DFT results

IrRh2Al3 (110) surface in P4/mmm, 8.4 Å thick film by OFR2 -> density of states N(E) averaged over approximately EF ± 0.2 eV 0.427 states/eV per atom
Cr2ZrS4 in C2/m by HSE06 hybrid DFT (remark: doubtful: it includes the strain energy of another functional's geometry) -> ΔEf -1.20 eV/atom
AuSn5Sb4 (100) surface in I4/mmm, 8.5 Å thick film by SG4 -> work function φ 4.54 eV
Ca3InN3 in P63/m, (0001) surface, 10.0 Å film by r2SCAN+SOC -> E_vac − E_VBM 4.11 eV
Rb2TeCl6 in I4/m by WC -> calculated Eg 2.76 eV; vs expt.: Rb2TeCl6 (Fm-3m): optical gap 2.38 eV (300 K, diffuse reflectance)
PtAu15 in P-6m2 by r2SCAN meta-GGA -> lattice parameter a 5.724 angstrom, cell length c 9.827 angstrom
Ta3W5 in R32 by MS-B86bl -> average volume per atom 16.7 Å3/atom
Hf2ZrC2N in P-3m1 by DFT (PBEsol) -> ΔEf -1.33 eV/atom
ordered InSe0.75S0.25 in Pm by rVV10 (remark: without LO-TO splitting) -> highest optical phonon frequency at Γ 271 cm⁻¹
ordered Hf0.25Zr0.75Se1.5Te0.5 in P3m1, Sb incorporated on the Se sublattice (site 2 of 6), on 1 of 24 sublattice sites by SCAN+rVV10 -> density of states N(E) averaged over approximately EF ± 0.4 eV 0.193 states/eV per atom
CaCdI4 in C2/m, Br incorporated on the I sublattice (next to 1 Ca and 2 Cd), on 1 of 24 sublattice sites by rVV10 -> energy of substitution -0.33 eV
YScN2 in P-3m1, C incorporated on the N sublattice (next to 6 Y), on 1 of 24 sublattice sites by MS1 (remark: doubtful: the moment doesn't fit the electron count, so bands are partly filled on this k-mesh) -> net μ_spin per cell 0.625 μB, largest on-site spin moment 0.212 μB
MoIr2 (100) surface in Pnma, 4.8 Å thick film by GAM (remark: doubtful: it includes the strain energy of another functional's geometry) -> surface energy γ 2.96 J/m2
Ge3C2 (110) surface in Imm2, 11.4 Å thick film by HISS+SOC -> calculated Eg^dir 0.773 eV
SrRhIrGe2 in I-4m2, neutral Ge vacancy, 25-atom supercell by DFT (PBEsol) -> density of states N(E) averaged over approximately EF ± 0.4 eV 0.416 states/eV per atom
Sc4Rh8TlInAl2 in I4/mmm by r2SCAN meta-GGA -> average volume per atom 15.7 Å3/atom
Mn3Co4Ga (100) surface in I4/mmm, 4.0 Å thick film by HSE06 hybrid DFT -> net magnetization 2.51 μB/atom
KPF6 in R-3, O incorporated on the F sublattice, doped with 16.7% oxygen by CAM-B3LYP -> calculated ε(lowest unoccupied) − ε(highest occupied) 7.169 eV, net μ_spin per cell 1 μB, largest on-site spin moment 0.751 μB
MgSnGe2O6 in R3, sheet, 2 layers by r2SCAN+rVV10 -> cleavage energy 0.16 J/m2
Pt8Ag in I4/mmm, neutral Pt vacancy (next to 2 Ag and 8 Pt), in the platinum-rich limit, using a cell of 27 atoms by PET-OMat-S (machine-learned potential) -> ΔEf 0.84 eV
DyRh2Si2 in I4/mmm by DFT (PBEsol) (remark: doubtful) -> density of states N(E) averaged over approximately EF ± 0.2 eV 1.357 states/eV per atom, spin polarization near the Fermi level -67.91 %
KCdN3O6 in R3, neutral N vacancy, 33-atom cell by EV93 -> calculated widest DOS gap near the Fermi level EF 0.826 eV, calculated ε(lowest unoccupied) − ε(highest occupied) 0.826 eV
Ni6ZnGa8 in R-3, neutral Ga vacancy (6-fold site), 30-atom supercell by HSE06 hybrid DFT -> density of states N(E) averaged over approximately EF ± 0.4 eV 0.293 states/eV per atom
Y6C3BrCl5 in Cm by rev-vdW-DF2 -> calculated Eg 0.89 eV
ordered Ta2W0.5Mo0.5 in P4/mmm by HSE06 hybrid DFT -> calculated Eg 0.00 eV
Zr5Ta3C4 in Cm by HSE12s -> density of states N(E) averaged over approximately EF ± 0.4 eV 0.466 states/eV per atom
HfTa2Te6 in C2/m, sheet, 1 layer by rVV10 -> ΔEf -0.28 eV/atom
NpPd2Ge2 in I4/mmm, (100) surface, 8.2 Å film by mBEEF (remark: doubtful) -> density of states N(E) averaged over approximately EF ± 0.2 eV 1.221 states/eV per atom
In3Al2NP4 in Cm by r2SCAN meta-GGA -> average volume per atom 21.1 Å3/atom
La2Pd4AgSb3 in C222, As substituting for Sb (5-fold site), 1 in 9 by r2SCAN meta-GGA -> energy of substitution -0.10 eV
Ba2Mg5Ag5 in Pmmm by LAK (remark: doubtful: it includes the strain energy of another functional's geometry) -> ΔEf -0.12 eV/atom
Pb7S4Se3 in P1, As incorporated on the Se sublattice (site 2 of 3), on 1 of 6 sublattice sites by WC (remark: doubtful: it includes the strain energy of another functional's geometry) -> energy of substitution 1.43 eV